DFT results

SevenNet-0+D3(BJ) (machine-learned potential) gives tetragonal indium(III) phosphate [I4₁/amd, tetragonal] (remark: without LO-TO splitting) an ω_max(Γ) of 1014 cm⁻¹.
In the lab, HfSiO4 (I41/amd) at ambient pressure shows a highest zone-centre phonon of 1022 cm⁻¹ (powder, Raman spectroscopy). GGA-PBEsol gives HfSiO4 [I41/amd] (at 20 GPa) (remark: without LO-TO splitting) an ω_max(Γ) of 1123 cm⁻¹.
HSE predicts that L10 manganese aluminum (uniaxial strain ∥ [100]: +0.5%) (remark: doubtful; without LO-TO splitting) has an ω_max(Γ) of 266 cm⁻¹.
MACE-MPA-0 (machine-learned potential) predicts that monoclinic rubidium iridium oxide (Rb₄IrO₄) [C2/m, monoclinic] (remark: without LO-TO splitting) has an ω_max(Γ) of 628 cm⁻¹.
LDA gives Sn2Sb2STe4 [P-3m1] (remark: without LO-TO splitting) an ω_max(Γ) of 194 cm⁻¹.
r²SCAN gives rhombohedral cesium gold phosphide (Cs₃Au₃P₂) [R3̄m, rhombohedral] (+2.25% uniaxial deformation along [112̄0], cell otherwise fixed) (remark: without LO-TO splitting) an ω_max(Γ) of 302 cm⁻¹.
rVV10 gives monoclinic lead bromide (PbBr₃) [C2/m, monoclinic] (remark: without LO-TO splitting) an ω_max(Γ) of 207 cm⁻¹.
LDA predicts that tetragonal Mg-Pt-Cu compound Mg₄PtCu [I422, tetragonal] (remark: without LO-TO splitting) has an ω_max(Γ) of 303 cm⁻¹.
optPBE-vdW predicts that tetragonal Ca-Pt-Au compound CaPtAu₂ [P4/mmm, tetragonal] (remark: without LO-TO splitting) has an ω_max(Γ) of 231 cm⁻¹.
r2SCAN+rVV10 gives tetragonal gold aluminum selenide (AuAlSe₂) [P4̄m2, tetragonal] (remark: without LO-TO splitting) an ω_max(Γ) of 298 cm⁻¹.
HSE gives orthorhombic manganese carbide (Mn₂C) [Pnnm, orthorhombic] (remark: doubtful; without LO-TO splitting) an ω_max(Γ) of 664 cm⁻¹.
r²SCAN gives tetragonal Ag1 Cu1 Ge1 Hg1 Se4 [I4̄, tetragonal] ((100) plane strained biaxially by -1%) (remark: without LO-TO splitting) an ω_max(Γ) of 261 cm⁻¹.